[hybrid DFT (HSE06)] tetragonal CaB2C2 (space group #127): ΔH_f = -0.33 eV atom⁻¹
[DFT (r2SCAN)] tetragonal S12A7 (Sr12Al14O33) (space group #82): ΔH_f = -3.26 eV atom⁻¹
[DFT-LDA] Hf5Sb3 (space group I4/mcm): ΔH_f = -0.56 eV atom⁻¹
[r²SCAN+rVV10] tetragonal NaLi4Cu5Te5 (space group #82): ΔH_f = -0.58 eV atom⁻¹
[DFT (r2SCAN)] hexagonal Y3Pt8Ga6 (space group #187): ΔH_f = -0.94 eV atom⁻¹
[DFT (r2SCAN)] orthorhombic Ti3V3Ni16Si7 (space group #42): ΔH_f = -0.61 eV atom⁻¹
[DFT (r2SCAN)] trigonal Li3Ti3Mo4Si4N16 (space group #164): ΔH_f = -1.14 eV atom⁻¹
[r²SCAN+rVV10] Rb3Zr2I6Br (space group C2/c): ΔH_f = -1.38 eV atom⁻¹
[DFT (r2SCAN)] CaPm30PtN30 (space group R-3): ΔH_f = -1.62 eV atom⁻¹
[DFT (r2SCAN)] trigonal Fe2Ag3B (space group #164): ΔH_f = 0.12 eV atom⁻¹
[DFT (r2SCAN)] tetragonal LiCuCdGeS4 (space group #82): ΔH_f = -0.76 eV atom⁻¹
[r²SCAN+rVV10] orthorhombic GeTa2Te4 (space group #58): ΔH_f = -0.20 eV atom⁻¹
[r²SCAN+rVV10] NaBiO3 (space group R-3c), no spin: ΔH_f = -1.31 eV atom⁻¹
[DFT (PBEsol)] trigonal BaLa11 (space group #164): ΔH_f = 0.03 eV atom⁻¹
[r²SCAN+D4] monoclinic scandium sesquisulfide (Sc2S3) (space group #12): ΔH_f = -2.17 eV atom⁻¹; vs measured: Sc2S3 (Fddd): formation enthalpy = -1171.5 kJ/mol (298 K)
[r²SCAN+rVV10] low-temperature phase manganese bismuth (space group #194): ΔH_f = -0.05 eV atom⁻¹; vs measured: formation enthalpy = -19.7 kJ/mol
[r²SCAN+rVV10] orthorhombic Li2ZnSiSe4 (space group #31): ΔH_f = -0.96 eV atom⁻¹
[r²SCAN+rVV10] Ba3SnSe3S (space group R3m): ΔH_f = -1.93 eV atom⁻¹
[DFT (r2SCAN)] rhombohedral Ba4Ce2BiNbO12 (space group #148): ΔH_f = -3.04 eV atom⁻¹
[hybrid DFT (HSE06)] monoclinic Ca2LaGa3ZrSi2O14 (space group #5): ΔH_f = -2.87 eV atom⁻¹
[r²SCAN+rVV10] monoclinic Ag8Cd3MnSn4Te12SeS3 (space group #6): ΔH_f = -0.26 eV atom⁻¹
[DFT-LDA] monoclinic Lu2Sc4WN8 (space group #12): ΔH_f = -1.87 eV atom⁻¹
[r²SCAN+D4] monoclinic NbS2I2 (space group #12): ΔH_f = -0.78 eV atom⁻¹
[DFT (r2SCAN)] monoclinic AgPH2S (space group #14): ΔH_f = -0.12 eV atom⁻¹